First-principles data

InGaS3 (R3c, no. 161) by DFT-r2SCAN (remark: without LO-TO splitting) → top zone-centre optical mode 355 cm⁻¹
VF2 (P42/mnm) by MACE-MPA-0 (machine-learned potential) (remark: without LO-TO splitting) → top zone-centre optical mode 424 cm⁻¹
Pd3RuGe2Si2 (Pm, no. 6) by MACE-MPA-0 (machine-learned potential) (remark: without LO-TO splitting) → top zone-centre optical mode 316 cm⁻¹
ordered AlAs0.5Sb0.5 (P-4m2, no. 115) by DFT-PBE (remark: without LO-TO splitting) → top zone-centre optical mode 348 cm⁻¹
perovskite potassium magnesium fluoride (Pm-3m, no. 221) by DFT-PBEsol (remark: without LO-TO splitting) → top zone-centre optical mode 462 cm⁻¹; vs measured: highest zone-centre phonon 456.7 cm⁻¹ (single crystal, infrared reflectivity at room temperature)
Ru4CoPtNi2 (P4/mmm, no. 123) by MACE-MPA-0 (machine-learned potential) (remark: without LO-TO splitting) → top zone-centre optical mode 231 cm⁻¹
In2ScAl2N5 (R3m, no. 160) by PET-OMat-S (machine-learned potential) (remark: without LO-TO splitting) → top zone-centre optical mode 770 cm⁻¹
ceria (cerium dioxide) by DFT-PBEsol (remark: without LO-TO splitting) → top zone-centre optical mode 435 cm⁻¹; vs measured: highest zone-centre phonon 464 cm⁻¹ (cubic fluorite, ceramic, 300 K, Raman scattering)
Mn2Co3Ni3 (P-4m2, no. 115) by MEAM (force field) (remark: without LO-TO splitting) → top zone-centre optical mode 296 cm⁻¹
ordered Zr0.25Ti0.75O2 (P2, no. 3), under 5 GPa by MACE-MPA-0 (machine-learned potential) (remark: without LO-TO splitting) → top zone-centre optical mode 798 cm⁻¹
ordered GeS0.5Se0.5, 2D slab, both in-plane lattice constants changed by +2.4% by DFT-PBE (remark: without LO-TO splitting) → top zone-centre optical mode 310 cm⁻¹
Mo2S2SeTe (P3m1, no. 156), -0.5% biaxial strain parallel to (0001) by rVV10 (remark: without LO-TO splitting) → top zone-centre optical mode 409 cm⁻¹
LaAgTi2O6 (P4/mmm, no. 123) by DFT-PBE (remark: without LO-TO splitting) → top zone-centre optical mode 715 cm⁻¹
palladium ditelluride (Pa-3, no. 205), under 4 GPa by MACE-MPA-0 (machine-learned potential) (remark: without LO-TO splitting) → top zone-centre optical mode 163 cm⁻¹
GaCu2InO4 (P-3m1, no. 164) by r2SCAN+D3(BJ) (remark: without LO-TO splitting) → top zone-centre optical mode 749 cm⁻¹
ZnCdIn4Se8 (C2, no. 5) by PET-OMat-S+D3(BJ) (machine-learned potential) (remark: without LO-TO splitting) → top zone-centre optical mode 219 cm⁻¹
CdI2-type hafnium diselenide, -0.75% biaxial strain parallel to (0001) by SevenNet-0+D3(BJ) (machine-learned potential) (remark: without LO-TO splitting) → top zone-centre optical mode 209 cm⁻¹
Hf2ZrTiS8 (P2/m, no. 10), uniaxially strained by +4.5% along [010] by PET-OMat-S+D3(BJ) (machine-learned potential) (remark: without LO-TO splitting) → top zone-centre optical mode 344 cm⁻¹
SnIn2Te4 (I-4m2) by PET-OMAD-S (machine-learned potential) (remark: without LO-TO splitting) → top zone-centre optical mode 157 cm⁻¹
ordered Sn0.5Si0.5O2 (Cmmm, no. 65), same cell size and shape as SnGeO4 by CHGNet 0.3.0 (machine-learned potential) (remark: without LO-TO splitting) → top zone-centre optical mode 737 cm⁻¹
Nb2Ti2CN (Pm, no. 6) by MACE-MPA-0 (machine-learned potential) (remark: without LO-TO splitting) → top zone-centre optical mode 536 cm⁻¹
Fe2Co5Ni3 (P3m1, no. 156) by SevenNet-0 (machine-learned potential) (remark: without LO-TO splitting) → top zone-centre optical mode 344 cm⁻¹
PbSnSeTe (R3m, no. 160), under 3 GPa by PET-OMAD-S (machine-learned potential) (remark: without LO-TO splitting) → top zone-centre optical mode 131 cm⁻¹
La2TiGaO6 (R-3) by SevenNet-l3i5 (machine-learned potential) (remark: without LO-TO splitting) → top zone-centre optical mode 648 cm⁻¹